r²SCAN+U+rVV10 predicts that CsMnCl4 (R-3) has a bulk elastic modulus of 16 GPa.
DFT-r2SCAN gives cubic LuAg$_2$Zn (Fm$\bar{3}$m) a bulk elastic modulus of 92 GPa.
DFT-r2SCAN gives hexagonal Pd$_6$Sn$_2$As (P$\bar{6}$2m) a bulk elastic modulus of 146 GPa.
DFT-r2SCAN predicts that Mg4Ni5Si3 (Amm2) has a bulk elastic modulus of 135 GPa.
DFT-r2SCAN predicts that hexagonal Pt$_3$Pb$_4$Bi (P6$_3$/mmc) has a bulk elastic modulus of 88 GPa.
DFT-r2SCAN predicts that orthorhombic RbLiCl$_2$ (Cmcm) has a bulk elastic modulus of 20 GPa.
r²SCAN+rVV10 gives tetragonal Cs$_2$VAl$_2$As$_4$ (P4$_2$/mcm) a bulk elastic modulus of 33 GPa.
DFT-r2SCAN gives LiMgPt2 (P4/mmm) (no spin) a bulk elastic modulus of 126 GPa.
DFT-r2SCAN gives EuCuAs (P63/mmc) a bulk elastic modulus of 70 GPa.
DFT-PBE gives monoclinic Na$_2$Nb$_3$B$_{12}$ (C2/m) a bulk elastic modulus of 159 GPa.
DFT-r2SCAN predicts that rhombohedral Pt$_4$B$_3$ (R3m) has a bulk elastic modulus of 215 GPa.
DFT-r2SCAN predicts that rhombohedral TlTa(BO$_3$)$_2$ (R$\bar{3}$c) has a bulk elastic modulus of 61 GPa.
DFT-r2SCAN predicts that V3PN (Cmcm) has a bulk elastic modulus of 248 GPa.
DFT-r2SCAN gives PdTeI (P42/mmc) a bulk elastic modulus of 30 GPa.
DFT-PBE predicts that orthorhombic HoPd2Ge (Pnma, No. 62) has a bulk elastic modulus of 119 GPa.
DFT-r2SCAN gives hexagonal YIn$_2$ (P6$_3$/mmc) a bulk elastic modulus of 62 GPa.
r²SCAN+rVV10 gives monoclinic CoFeO$_2$(OH)$_2$ (Pm) a bulk elastic modulus of 167 GPa.
DFT-r2SCAN predicts that orthorhombic RbNa$_2$H$_3$ (Immm) has a bulk elastic modulus of 18 GPa.
DFT-r2SCAN gives YRhIn5 (P4/mmm) a bulk elastic modulus of 79 GPa.
DFT-PBE predicts that tetragonal BaRh$_2$B$_2$ (I4/mmm) has a bulk elastic modulus of 91 GPa.
DFT-r2SCAN predicts that CaAu8 (P-31m) has a bulk elastic modulus of 124 GPa.
DFT-r2SCAN predicts that NaTaSe2 (P63/mmc) has a bulk elastic modulus of 72 GPa.
DFT-PBE gives NaOCN (Pnma) a bulk elastic modulus of 9 GPa.
DFT-r2SCAN gives zabuyelite (Li$_2$CO$_3$) (C2/c) a bulk elastic modulus of 60 GPa. In experiments on it, the bulk modulus is 31.5 GPa (powder, high-pressure neutron diffraction).